Simulation summary

Crystal, Symmetry, System, lab value, Functional, Remark, Result
Cu₃Mg, "Pm-3m, no. 221", lattice fixed to that of Cu₃Ag, -, r²SCAN-L, -, density of states within about 0.2 eV of the Fermi energy 0.313 states/eV per atom
MnCoPd₂Cu₈, "I4mm, no. 107", -, -, HSE06, doubtful: it includes the strain energy of another functional's geometry, enthalpy of formation -0.10 eV/atom
Ta₅Rh, "Cmmm, no. 65", uniaxial strain ε = +2% along [100], -, PBEsol, -, atomic volume 16.9 Å3/atom
W, P63/mmc, -, W (Im-3m): volume 15.85 Å³/atom (diffraction), r²SCAN+SOC, -, atomic volume 16.3 Å3/atom
Y2FeC, Immm, spins ferromagnetic, -, r2SCAN, doubtful, enthalpy of formation -0.27 eV/atom
CdPt₅Pd₂, "I4/mmm, no. 139", -, -, MACE-MPA-0 (machine-learned potential), -, frequency of the lowest Γ-point optical mode (negative values denote imaginary frequencies) 70.16 cm^-1
V2Ti2O7, Fd-3m, -, -, r2SCAN, doubtful: two programs disagree under PBEsol, max. atomic spin moment ms 1.935 μB
Pb6SSeTe4, Cm, -, -, HSE06, -, enthalpy of formation -0.49 eV/atom